DFT (r2SCAN) predicts that BiMg35O36 [I4/mmm, tetragonal] has a formation energy of -2.83 eV per atom.

DFT (r2SCAN) predicts that Ti2TaS6 [P-31m, trigonal] has a formation energy of -1.41 eV per atom.

Measurements on Na2S2 (P63/mmc) find a formation enthalpy of -398 kJ/mol (powder, 298.15 K, experimental value quoted from the National Bureau of Standards tables). r2SCAN+rVV10 gives beta-Na2S2 [P63/mmc] a formation energy of -1.01 eV per atom.

DFT (r2SCAN) predicts that Ti3TaFe2NiIrAs4 [Pmm2] has a formation energy of -0.70 eV per atom.

DFT (r2SCAN) predicts that AlTi2O4N [Cmcm, orthorhombic] has a formation energy of -2.89 eV per atom.

r2SCAN+rVV10 gives AgInSnSe4 [I-4, tetragonal] a formation energy of -0.46 eV per atom.

DFT (r2SCAN) gives BaNb3VO6 [P4mm, tetragonal] a formation energy of -2.65 eV per atom.

DFT (r2SCAN) gives HfMoC2 [R-3m, rhombohedral] a formation energy of -0.53 eV per atom.

r2SCAN+U predicts that PbV2O5 [Pmmn, orthorhombic] has a formation energy of -2.24 eV per atom.

r2SCAN+U predicts that K4Ti9O20 [C2, monoclinic] has a formation energy of -3.09 eV per atom.

DFT (r2SCAN) gives Sc2TcBe [Fm-3m, cubic] a formation energy of -0.13 eV per atom.

DFT (r2SCAN) predicts that Al2SiB2 [Pnma, orthorhombic] has a formation energy of -0.03 eV per atom.

DFT (r2SCAN) gives CaMgAg4 [F-43m, cubic] a formation energy of -0.20 eV per atom.

DFT (r2SCAN) gives K4Ga4Sn12Ge7 [P-43n] a formation energy of -0.18 eV per atom.

DFT (r2SCAN) gives Tl4PbBi3 [Pmm2] a formation energy of 0.00 eV per atom.

DFT (r2SCAN) gives Al2Ti5N8H2 [P-3m1] a formation energy of -1.54 eV per atom.